crystal & symmetry & case & functional & remark & maximum zone-center phonon frequency (no LO-TO splitting) [1/cm] & experimental value \\
\hline
rock-salt TiC & Fm-3m & at 12 GPa & PET-OMat-S (machine-learned potential) & without LO-TO splitting & 511 & - \\
AlGaP2 & P3m1 & on the lattice of GaAlAs2 & PBEsol & without LO-TO splitting & 387 & - \\
Br4HgZn & - & two-dimensional structure, +3.6% biaxial strain in its plane & PET-MAD-S 1.6 (machine-learned potential) & without LO-TO splitting & 167 & - \\
Br2MgP2Y2 & R3m & - & PET-OMat-S (machine-learned potential) & without LO-TO splitting & 373 & - \\
HfZr2TiO8 & I-42m & -1% biaxial strain in the (110) plane & r2SCAN & without LO-TO splitting & 752 & - \\
Ge3Sb4 & Fd-3m & - & PET-OMAD-S (machine-learned potential) & without LO-TO splitting & 185 & - \\
O4SiTi & F-43m & on the lattice of HfSiO4 & PBEsol & without LO-TO splitting & 904 & - \\
Ca3F8Sr & Pm-3m & +1% uniaxial strain along [111] & PBEsol & without LO-TO splitting & 391 & - \\
BGaS2 & P-6m2 & - & rev-vdW-DF2 & without LO-TO splitting & 963 & - \\
hcp Au & - & - & MACE-MPA-0 (machine-learned potential) & without LO-TO splitting & 129 & - \\
Br4CuSc & C2/m & - & MACE-MPA-0+D3(BJ) (machine-learned potential) & without LO-TO splitting & 265 & - \\
B2 RuAl & Pm-3m & +1.6% uniaxial strain along [001] & PET-MAD-S 1.6 (machine-learned potential) & without LO-TO splitting & 318 & - \\
Mg7La & P4/mmm & - & r2SCAN & without LO-TO splitting & 248 & - \\
GaS & R-3m & - & PBE+D3(BJ) & without LO-TO splitting & 368 & GaS (3R rhombohedral R-3m): highest zone-centre phonon 362 cm⁻¹ (film, Raman) \\
Al2AsP & P3m1 & - & LDA & without LO-TO splitting & 464 & - \\
Ga2H2Pb & P-3m1 & - & PBEsol & without LO-TO splitting & 1329 & - \\